PET-OMat-S (machine-learned potential) run on TiMoN2 (space group P3m1), +2.4% biaxial strain in the (0001) plane finished: V/N = 10.3 A^3/atom
DFT (PBEsol) run on TaSi5C2Ge4 (space group Pm) finished: V/N = 16.0 A^3/atom
DFT (PBEsol) run on 10H-ZnS (space group P63mc) finished: V/N = 19.2 A^3/atom [measured: volume 19.76 Å³/atom (10-layer polytype, diffraction)]
DFT (PBE) run on LiAgGa2Si2 (space group P-3m1), at 6 GPa finished: V/N = 16.0 A^3/atom
PBE+D3(BJ) run on CdHgS2 (space group R3m) finished: V/N = 25.5 A^3/atom
DFT (PBEsol) run on CoNiSi2 (space group Pmc2_1), -2.4% biaxial strain in the (001) plane finished: V/N = 11.3 A^3/atom
DFT (PBEsol) run on HgZn3Te4 (space group P3m1), -1.5% biaxial strain in the (11-20) plane finished: V/N = 29.1 A^3/atom
DFT (PBEsol) run on MnZnO2 (space group P3m1), -3% biaxial strain in the (0001) plane finished: V/N = 12.1 A^3/atom
MACE-MPA-0 (machine-learned potential) run on CuTaO3 (space group R-3c) finished: V/N = 11.4 A^3/atom
DFT (PBE) run on zinc-blende SiSn finished: V/N = 27.9 A^3/atom
DFT (PBEsol) run on vacancy-ordered double perovskite dipotassium hexaiodoplatinate (space group Fm-3m) finished: V/N = 37.5 A^3/atom [measured: K2PtI6 (P4/mnc): volume 37.90 Å³/atom (diffraction)]
revPBE run on RuAl (space group P-6m2) finished: V/N = 14.3 A^3/atom [measured: RuAl (Pm-3m): volume 13.39 Å³/atom (diffraction)]
DFT (PBEsol) run on TaNbP2 (space group Imm2) finished: V/N = 15.5 A^3/atom
rSCAN run on O3-NaScO2, +3% biaxial strain in the (0001) plane finished: V/N = 12.2 A^3/atom [measured: unstrained NaScO2 (R-3m): volume 11.77 Å³/atom (diffraction)]
DFT (PBE) run on indium orthotantalate (space group Cmmm), +1% biaxial strain in the (100) plane finished: V/N = 13.0 A^3/atom [measured: unstrained InTaO4 (P2/c): volume 11.98 Å³/atom (diffraction)]
DFT (PBEsol) run on Fe4PtNi3 (space group C2/m) finished: V/N = 11.5 A^3/atom